With LAK, we obtain for Cd4SSeTe2 (Pmm2) a CBM effective mass of 0.13 m_e. Calculations on the (11-20) surface of PbSbAsO6 (P312) (5.2 Å film) with r²SCAN yield an ionization energy of 7.08 eV. With HSE06@PBE, we obtain for a thin film exposing the (001) face of Sr2PdO3 (about 13 Å thick, with Ba for the outermost Sr) a calculated Eg of 1.88 eV. With PBEsol, we obtain for a neutral germanium monovacancy (V_{Ge}) (site 2 of 6) in Ge3C (P3m1) (32-atom cell) a density of states N(E) averaged over approximately EF ± 0.4 eV of 0.192 states/eV per atom. With optB86b-vdW, we obtain for the (110) surface of PaSO (F-43m) (10.5 Å film) a density of states N(E) averaged over approximately EF ± 0.2 eV of 2.044 states/eV per atom. With PBE, we obtain for In substituting for Sn (site 1 of 2) in Li3Ag3Sn2 (Pmm2) (1 in 8) an energy of substitution of 0.22 eV. Calculations on carbon incorporated on the nitrogen sublattice (C_{N}) (site 3 of 3) in ordered Hf0.6Zr0.4N (Immm) (10% C) with MS2 (remark: doubtful: the k-mesh, or the interpolation on it, may be too coarse) yield a density of states N(E) averaged over approximately EF ± 0.4 eV of 0.280 states/eV per atom. With HSE06@PBE, we obtain for a 2D sheet of Sb2STe2 (R3m) (2 layers) (remark: doubtful) an ionization energy of 5.79 eV. With r²SCAN, we obtain for a neutral carbon monovacancy (V_{C}) in Zr3C2 (R-3c) (30-atom cell) a density of states N(E) averaged over approximately EF ± 0.4 eV of 0.600 states/eV per atom. Calculations on a neutral oxygen monovacancy (V_{O}) (site 3 of 5) in ordered Mg0.2Zn0.8O (R3m) (30-atom cell, from the pure elements) with PBE yield a formation energy E_f of 3.73 eV. With PBEsol, we obtain for the (11-20) surface of Pb5S2Se2Te (R-3m) (6.5 Å film) a WF of 4.31 eV. Calculations on TaSi3C4 (P-43m) with BLYP (remark: doubtful) yield a density of states N(E) averaged over approximately EF ± 0.4 eV of 0.392 states/eV per atom. Calculations on Ag2AlInO4 (P-31m) with MACE-MPA-0 (machine-learned potential) yield an incompressibility of 132 GPa. Experimentally, bulk CdS (hexagonal, P63mc) has a band gap of 2.42 eV. With PBE0@PBE, we obtain for the wurtzite CdS(10-10) surface (P63mc) (3.6 Å film) a calculated Eg of 3.65 eV. With PBE, we obtain for a sheet of Ga6Te3Se2S a formation energy per atom of -0.48 eV per atom. With PW91, we obtain for Pd6SiGe2 (P-6) (remark: doubtful: it includes the strain energy of another functional's geometry) a formation energy per atom of -0.54 eV per atom. Calculations on arsenic incorporated on the carbon sublattice (As_{C}) (site 4 of 4) in SnSi5C4Ge2 (P3m1) (1 in 12) with GFN1-xTB (tight binding) yield a density of states N(E) averaged over approximately EF ± 0.4 eV of 0.131 states/eV per atom. Calculations on MgCd2S3 (Imm2) with r²SCAN yield a unit-cell parameter a of 4.108 Å, a length of lattice vector b of 12.31 Å, a unit cell dimension c of 5.796 Å, a ρ_calc of 3.912 g/cm³, a mean nearest-neighbour distance of 2.478 Å and a minimum nearest-neighbour distance of 2.441 Å. Calculations on the TiTaCoAl3(010) surface (Amm2) (3.7 Å film) with r²SCAN yield a density of states N(E) averaged over approximately EF ± 0.2 eV of 0.872 states/eV per atom. Calculations on the ordered Ga0.4Al0.6(010) surface (C2/m) (7.4 Å film) with r²SCAN yield a WF of 4.06 eV. Calculations on the ordered Si1.5Ge0.5C(100) surface (C2) (15.2 Å film) with PBE+D3(BJ) (remark: doubtful: it includes the strain energy of another functional's geometry) yield an E_surf of 1.30 J/m2. With PBEsol, we obtain for neutral antisite gallium on the indium sublattice (Ga_{In}) in InGaAl2O6 (R3) (40-atom cell) an average outward displacement of the defect's nearest neighbors of -0.102 Å and a max. displacement of host atoms of 0.159 Å. With PBEsol, we obtain for Sc3Al2N5 (Immm) a ρ_calc of 4.269 g/cm³, a mean nearest-neighbour distance of 2.105 Å, a unit-cell parameter a of 3.033 Å, a length of lattice vector b of 4.383 Å, a unit cell dimension c of 15.15 Å and an Al–neighbour distance averaged over the 6 closest atoms of 2.107 Å. As measured, bulk CdCl2 (R-3m) has a band gap of 6.4 eV (single crystal, near-normal-incidence reflectance). With r²SCAN, we obtain for a sheet of CdCl2 (R-3m) (3 layers) a calculated direct band gap of 4.290 eV.